DFT results

DFT-r2SCAN run on platinum diantimonide (space group P-3m1) finished: E_form = -0.4 eV per atom; vs lab value: PtSb2 (Pa-3): formation enthalpy = -161 kJ/mol (at 298 K, by direct synthesis calorimetry)
DFT-PBE run on Cu2IrNi (space group Pmm2) finished: E_form = 0.1 eV per atom
DFT-PBEsol run on Na2Nb4O11 (space group C2/m) finished: E_form = -2.6 eV per atom
DFT-PBEsol run on ordered Mg0.2Zn0.8Se (space group R3m) finished: E_form = -0.8 eV per atom
r2SCAN+rVV10 run on Cu4Na2S3 (space group C2/m) (remark: doubtful: it includes the strain energy of another functional's geometry) finished: E_form = -0.7 eV per atom
PET-OMAD-S (machine-learned potential) run on CaGa2Zn2 (space group P4/nmm) finished: E_form = -0.4 eV per atom
DFT-PBEsol run on YScO3 (space group R-3c) finished: E_form = -3.6 eV per atom
PET-OMat-S (machine-learned potential) run on cubic sodium bismuthide finished: E_form = -0.4 eV per atom; vs lab value: Na3Bi (hexagonal, P63/mmc): formation enthalpy = -45.5 kcal/mol (298 K)
PET-MAD-S 1.6 (machine-learned potential) run on Al4Ga3N8Y (space group Pm) finished: E_form = -1.2 eV per atom
DFT (LDA) run on greenockite (cadmium sulfide) finished: E_form = -0.7 eV per atom; vs lab value: formation enthalpy = -162 kJ/mol (α (hexagonal), 298 K)
DFT-PBEsol run on GeSi4C5 (space group R3m) finished: E_form = -0.1 eV per atom
PBE+U run on thallium nickelate (space group Pnma) finished: E_form = -1.0 eV per atom